DFT results

LC-ωPBE run on LiNiO6I (space group P312) finished: average volume per atom = 10.6 Å³/atom
MS2 run on h-boron nitride, ε_biax = -4.5% in the (0001) plane (remark: doubtful) finished: hole effective mass mh* harmonically averaged over directions = 0.943 m0
N12 run on ZrPo (space group P6_3/mmc, No. 194) finished: average volume per atom = 25.4 Å³/atom [expt.: volume = 24.30 Å³/atom (diffraction)]
DFT (PBEsol) run on TaVCN (space group R-3m, No. 166) finished: average volume per atom = 9.8 Å³/atom
DFT (PBEsol) run on MgSn2As2 (space group Cmc2_1, No. 36), uniaxial strain ∥ [100]: -1% finished: first-shell As bond distance (max.) = 3.085 Å, average transverse strain = 0.470 %
SOGGA run on ZnSiO3 (space group Pmma) (remark: doubtful) finished: hole effective mass mh* harmonically averaged over directions = 1.798 m0
MS-PBEl run on fcc ruthenium finished: density of electronic states g(E) within roughly 0.2 eV on either side of the Fermi level = 1.018 states/eV per atom, mean carrier speed at the Fermi energy = 6.972 10⁵ m/s
hybrid DFT (HSE06) run on CaCu2O3 (space group Pmmn), +1.5% uniaxial strain along [100] finished: calculated E_gap = 0.00 eV